Simulation summary

1. tetragonal MgO<sub>3</sub>Sn<sub>2</sub> (P4mm): DFT-LDA (remark: doubtful: it includes the strain energy of another functional's geometry) ΔH<sub>f</sub> -1.92 eV per atom
2. trigonal H<sub>6</sub>Mg<sub>2</sub>Pb (P-31m): r2SCAN meta-GGA ΔH<sub>f</sub> 0.00 eV per atom
3. tetragonal Cu<sub>3</sub>MnNi<sub>2</sub>Pd<sub>2</sub> (P4mm): PET-OMat-S (machine-learned potential) ΔH<sub>f</sub> -0.08 eV per atom
4. tetragonal Cd<sub>4</sub>CsKNa<sub>2</sub>P<sub>4</sub> (I4mm): WC (remark: doubtful: it includes the strain energy of another functional's geometry) ΔH<sub>f</sub> -0.36 eV per atom
5. orthorhombic GeLaPZn<sub>2</sub> (Cmcm): r2SCAN meta-GGA ΔH<sub>f</sub> -0.68 eV per atom
6. monoclinic P<sub>2</sub>Sr (P2<sub>1</sub>/m): r2SCAN meta-GGA ΔH<sub>f</sub> -0.85 eV per atom
7. Rb2LiAsF6 (Fm-3m): rVV10 ΔH<sub>f</sub> -2.72 eV per atom
8. NbWMo2Si2Ge6 (Imm2): DFT-LDA (remark: doubtful: it includes the strain energy of another functional's geometry) ΔH<sub>f</sub> -0.28 eV per atom
9. tetragonal Na<sub>2</sub>PbSe<sub>4</sub>Si (I-42m): r2SCAN meta-GGA ΔH<sub>f</sub> -0.83 eV per atom
10. Mn2SbN (P-6m2): HSE06 hybrid DFT (remark: not the ground state; doubtful: it includes the strain energy of another functional's geometry) ΔH<sub>f</sub> 0.14 eV per atom
11. monoclinic Au<sub>6</sub>CoIn<sub>2</sub> (C2/m): r2SCAN meta-GGA ΔH<sub>f</sub> -0.06 eV per atom
12. monoclinic N<sub>5</sub>TiZr<sub>5</sub> (C2/m): PET-OMAD-S (machine-learned potential) ΔH<sub>f</sub> -1.81 eV per atom
13. orthorhombic aluminum tetraoxycarbide (Cmc2<sub>1</sub>): HSE06 hybrid DFT ΔH<sub>f</sub> -2.44 eV per atom [experiment: formation enthalpy = -2303 kJ/mol (powder, 298.15 K, vapour pressure measurements)]
14. orthorhombic PSY (Pnma): PET-OMAD-S (machine-learned potential) ΔH<sub>f</sub> -1.67 eV per atom
15. BCaPb₂Ru₂ (P4/mmm): DFT (PBEsol) ΔH<sub>f</sub> -0.06 eV per atom
16. orthorhombic InMg<sub>3</sub>Pb<sub>2</sub>Pd<sub>2</sub>Ru (Amm2): DFT (PBEsol) ΔH<sub>f</sub> -0.26 eV per atom